First-principles data

As measured, GaP (P63mc) has a band gap of 2.19 eV (nanostructure, film, 10 K, photoluminescence excitation). According to PBE, wurtzite GaP (space group P63mc) has a calculated min. direct gap of 1.285 eV.
In experiments on SnSSe (alloy, P-3m1), the band gap is 1.59 eV (nanostructure, diffuse reflectance). At the HSE06@PBE level, SnSSe (space group C2/m) shows a calculated energy gap of 1.4 eV.
In the lab, unstrained NbC (Fm-3m) shows a zone-centre TO phonon of 17 THz, or 567 cm⁻¹ (zone-centre optical mode, TO and LO not distinguished). At the r2SCAN level, rocksalt columbium carbide (lattice fixed to that of NbN) (remark: without LO-TO splitting) shows a highest optical phonon frequency at Γ of 562 cm^-1.
According to MACE-MPA-0 (machine-learned potential), Fe₃Co₂Ni₇ (space group Pmm2) (remark: without LO-TO splitting) has a highest optical phonon frequency at Γ of 262 cm^-1.
As measured, InAs (F-43m) has a shear modulus of 29.5 GPa (isotropic average of measured elastic constants) and a Young's modulus of 74 GPa. According to MACE-MPA-0 (machine-learned potential), wurtzite InAs (space group P63mc) has a G_VRH of 22.25 GPa, a polycrystalline Young's modulus (Hill) of 58.50 GPa, an elastic stiffness c11 of 82.61 GPa, an elastic stiffness c12 of 43.92 GPa, an elastic stiffness c13 of 29.14 GPa and an elastic stiffness c33 of 104.4 GPa.
At the revTPSS level, TaMo₃S₈ (space group P6̄m2) (remark: doubtful: it includes the strain energy of another functional's geometry) shows a formation energy of -0.9 eV per atom.
At the PET-MAD-S 1.6+D3(BJ) (machine-learned potential) level, YSc₂AlN₄ (space group R3m) shows a volume of 11 Å³ per atom.
According to PET-OMat-S (machine-learned potential), La₂NiAlO₆ (space group P4/mmm) has a G_VRH of 95.07 GPa, a polycrystalline Young's modulus (Hill) of 240.9 GPa, an elastic stiffness c11 of 308.3 GPa, an elastic stiffness c12 of 96.41 GPa, an elastic stiffness c13 of 104.4 GPa and an elastic stiffness c33 of 323.6 GPa.
According to PBE, V₅C₂N₃ (space group R3̄m) (lattice fixed to that of Nb₅C₂N₃) has a mean nearest-neighbour (NN) spacing of 2.171 Å and an avg. NN distance at the V site (6 neighbors) of 2.225 Å.
At the PBEsol level, ordered Mg₀.₅Zn₀.₅O (space group Cm) (-3% uniaxial strain parallel to [100]) shows a maximum distance from O to its first-shell neighbors of 1.995 Å and an average transverse strain of 0.974 %.
At the PBE level, K3SbS4 (space group Cmc21) shows a directionally averaged hole effective mass (harmonic mean) of 1.625 m_e.
At the PBEsol level, LuNbO4 (space group P-4m2) (at 8 GPa) shows a volume of 11 Å³ per atom.
According to PBEsol, Zn2Cd4SeTe5 (space group Pmm2) has an electron band mass of 0.06 m_e.
At the PBEsol level, ordered Ga₀.₇₅Al₀.₂₅N (space group Pm) shows a cell length a of 5.144 Å, a b lattice parameter of 3.166 Å, a c of 5.480 Å, a ρ of 5.436 g/cm^3, a mean nearest-neighbour (NN) spacing of 1.919 Å and a conventional unit-cell parameter β of 90.04 °.
According to r²SCAN+D3(BJ)-ATM, Al2NP (space group R3m) (+1.6% uniaxial strain along [1-100]) has a total energy per atom referenced to zero strain of 2.040 meV/atom and a stress along the uniaxial loading direction (positive for tension) of 2.769 GPa.
According to PBEsol, rhombohedral BiAlO₃ ((0001) biaxial strain, ε_∥ = +2%, ε_⊥ = 0) has a total energy per atom referenced to zero strain of 11.24 meV/atom and an average in-plane stress (tensile positive) of 7.834 GPa.
According to LDA, willemite-II trisilicon tetranitride ((001) biaxial strain, ε_∥ = +2%, ε_⊥ = 0) has a total energy per atom referenced to zero strain of 13.30 meV/atom and an average in-plane stress (tensile positive) of 10.87 GPa.
At the PBE level, ordered Cd₀.₂₅Hg₀.₂₅Zn₀.₅S (space group P3m1) (external pressure of 4 GPa) shows a volume of 22 Å³ per atom.
At the SCAN level, SrAl₂PbO₆ (space group P4/mmm) shows an average DOS within approximately ±0.2 eV of the Fermi level of 0.555 states/eV per atom.
According to PBEsol, fcc titanium has an average DOS within approximately ±0.2 eV of the Fermi level of 1.651 states/eV per atom and a mean carrier speed at the Fermi energy of 3.554 10⁵ m/s.
At the PBEsol level, zincblende aluminum monophosphide shows a volume of 20 Å³ per atom.
At the LDA level, WTiS2Se2 (space group P-6m2) (remark: doubtful: it includes the strain energy of another functional's geometry) shows a formation energy of -1.0 eV per atom.
According to LDA, Hf₂WTiO₈ (space group Cmm2) (-3.6% uniaxial strain parallel to [001]) has a magnetic moment per atom of 0.0 μB per atom.
According to PBEsol, MgCdS2 (space group P3m1) (-3% uniaxial strain along [11-20]) (remark: without LO-TO splitting) has a highest optical phonon frequency at Γ of 338 cm^-1.
According to RPBE, Nb₃C₂ (space group P6₃/mmc) has an average DOS within approximately ±0.2 eV of the Fermi level of 0.651 states/eV per atom.
Experiment gives MnPtSb (F-43m) an ordered moment of 4.02 μB (half-Heusler, for Mn, spin moment only, XMCD sum rules). At the LDA level, C1b MnPtSb shows an average DOS within approximately ±0.2 eV of the Fermi level of 0.252 states/eV per atom, a mean carrier speed at the Fermi energy of 8.031 10⁵ m/s, a DOS spin polarization near E_F of 94.57 % and a largest single-site spin moment (m_max) of 3.772 Bohr magnetons.
At the r2SCAN level, a nanosheet of La₂GeBr₂ (both in-plane lattice constants changed by +1.6%) shows an electron affinity (EA) of 4.1 eV.
When unstrained LaB2C2 (P4/mbm) is measured, the volume is 11.55 Å³/atom (diffraction). At the PET-OMAD-S (machine-learned potential) level, LaB₂C₂ (space group P4/mbm) (+1% uniaxial strain parallel to [110]) shows a volume of 12 Å³ per atom.
At the PBEsol level, Li₃NbTe₃S (space group R3m) (remark: without LO-TO splitting) shows a highest optical phonon frequency at Γ of 455 cm^-1.
Experiment gives unstrained NiFe (P4/mmm) a volume of 11.49 Å³/atom (diffraction). According to PBEsol, tetrataenite (NiFe) (+1% isotropic strain within the (001) plane) has a volume of 11 Å³ per atom.
At the PBE level, KLaZr₂O₆ (space group I4̄2m) shows an electron band mass of 1.81 m_e.
According to PBE0@PBE, ordered Cd₀.₅Hg₀.₅ZrS₃ (space group R32) (-1.6% isotropic strain within the (0001) plane) has a calculated min. direct gap of 2.980 eV.